Computed values

Au2GeBi2 [P-1], (001) surface, 9.0 Å film
functional: HSE12s
theoretical band gap: 0.00 eV

BiSn₂Ag (1 0 0) [P2₁/m], 7.9 Å film
functional: DFT (PBEsol)
theoretical band gap: 0.00 eV

ScGe2 [Cmcm], (001) surface, 5.7 Å film
functional: hybrid DFT (HSE06)
theoretical band gap: 0.00 eV
measured: bulk ScGe2 (Cmcm): band gap = 0 eV (a metal, no gap)

InSc₂Se (112̄0) [R3̄m], 5.4 Å film
functional: hybrid DFT (HSE06)
theoretical band gap: 0.00 eV

AlZnY [P6̄2m]
functional: DFT (r2SCAN)
theoretical band gap: 0.00 eV

Zr5VRu4 [P4/mmm], (110) surface, 6.8 Å film
functional: DFT (r2SCAN)
theoretical band gap: 0.00 eV

Ag₂RbCl₃ (1 0 0) [Immm], 8.5 Å film
functional: hybrid DFT (HSE06)
theoretical band gap: 3.22 eV

Nb2Fe [I4/mcm], (100) surface, 12.0 Å film
functional: hybrid DFT (HSE06)
theoretical band gap: 0.00 eV

Sc₆N₅ (1 1 0) [C2/m], 13.6 Å film
functional: DFT (r2SCAN)
theoretical band gap: 0.00 eV

Pt₄MoNb (1 1 0) [Pmmm], 9.1 Å film
functional: DFT (PBEsol)
theoretical band gap: 0.00 eV

vacancy-ordered double perovskite potassium hexachlorotitanate (1 1 1) [Fm3̄m], 5.6 Å film
functional: hybrid DFT (HSE06)
theoretical band gap: 3.69 eV

Fe3Pt2Pd [P2/m], (001) surface, 19.6 Å film
functional: DFT (r2SCAN)
theoretical band gap: 0.00 eV

CsNaTe [P4/nmm]
functional: hybrid DFT (HSE06)
theoretical band gap: 2.81 eV

ordered Mg₀.₅Zn₀.₅S [Pmn2₁]
functional: hybrid DFT (HSE06)
theoretical band gap: 3.85 eV

Y4Al3Zn3 [Amm2]
functional: DFT (PBEsol)
theoretical band gap: 0.00 eV

ZrMgLi₂Se₄ [P2/m]
functional: DD-r²SCANH
theoretical band gap: 1.33 eV

CaSnO₃ (calcium stannate) [Pnma]
functional: hybrid DFT (HSE06)
theoretical band gap: 4.23 eV
measured: band gap = 4.4 eV (orthorhombic perovskite)

Al₃RhNb₂ [P6₃/mmc]
functional: DFT (LDA)
theoretical band gap: 0.00 eV

La5Cu4Zn [P4/mmm]
functional: r²SCAN+D4
theoretical band gap: 0.00 eV

GaInPd₂Ca (1 0 0) [P4/nmm], 6.5 Å film
functional: hybrid DFT (HSE06)
theoretical band gap: 0.00 eV

Ga₅NPAs₃ (0 1 0) [Cm], 3.8 Å film
functional: WC
theoretical band gap: 2.11 eV

LaYAgZn [F-43m], (110) surface, 15.5 Å film
functional: DFT (LDA)
theoretical band gap: 0.00 eV

In₅LiPr [P4/mmm]
functional: PBEsol+U
theoretical band gap: 0.00 eV

LiFeHfTiO6 [R3]
functional: hybrid DFT (HSE06)
theoretical band gap: 3.82 eV